DFT (PBEsol) run on HfNb4N5 in I4/mmm finished: DOS near EF (about ±0.2 eV) = 0.376 states/eV per atom
DFT (PBEsol) run on PbGe2Te3 in P-3m1 finished: C13 = 37.02 GPa, C33 = 85.12 GPa, C44 = 58.39 GPa, ν_VRH = 0.204, longitudinal wave speed cL in a polycrystal = 3.785 km/s, isotropic aggregate VS = 2.307 km/s
r2SCAN meta-GGA run on tetragonal O4TaY in P-4m2, No. 115 (remark: without LO-TO splitting) finished: top zone-centre optical mode = 677 cm^-1 [measured: O4TaY (C2/c): highest zone-centre phonon 825 cm⁻¹ (powder, Raman at room temperature)]
GFN1-xTB (tight binding) run on zinc-blende InP finished: arithmetic mean of the Voigt and Reuss shear moduli = 26.08 GPa, Hill-averaged Young's modulus = 69.35 GPa, C11 = 91.38 GPa, C12 = 56.17 GPa, C44 = 33.93 GPa, ν_VRH = 0.330 [measured: shear modulus 34 GPa, Young's modulus 92 GPa (zincblende, single crystal, 300 K, any direction within (111) plane, derived from measured elastic constants, ultrasound velocity), C11 102.2 GPa (zinc blende, 300 K), C12 56.1 GPa, C44 46 GPa, Poisson's ratio 0.292 (isotropic average of measured elastic constants)]
PET-OMAD-S (machine-learned potential) run on tetragonal C5Ta4W in I4/m, No. 87, [001] axis strained uniaxially by +4.5% finished: atomic volume = 11.1 Å3/atom
DFT (PBE) run on rock-salt ZrC in Fm-3m finished: formation enthalpy = -0.95 eV per atom [measured: formation enthalpy -196.65 kJ/mol (298 K)]
DFT (PBEsol) run on monoclinic Sn6TiW in C2/m, No. 12 finished: magnetization M = 0.04 μB/atom
r2SCAN meta-GGA run on orthorhombic ordered W0.5Mo0.5Si2 in Cmme, No. 67 finished: formation enthalpy = -0.38 eV per atom
PET-OMat-S (machine-learned potential) run on CGe2Si7 in R3m finished: C44 = 52.86 GPa
DFT (PBEsol) run on zinc-blende CHf in F-43m, No. 216, [001] axis strained uniaxially by -1.5% (remark: doubtful: the gap is so narrow that the bands may be inverted) finished: directionally averaged hole effective mass (harmonic mean) = 0.713 m0
DFT (PBE) run on rhombohedral GaSn in R-3m, No. 166 finished: DOS near EF (about ±0.2 eV) = 0.472 states/eV per atom, average Fermi velocity = 13.03 10⁵ m/s, energy per atom referenced to the Imm2 structure = 8.08 meV/atom
optB88-vdW run on monoclinic Cl2Mn in C2/m, No. 12 finished: magnetization M = 0.00 μB/atom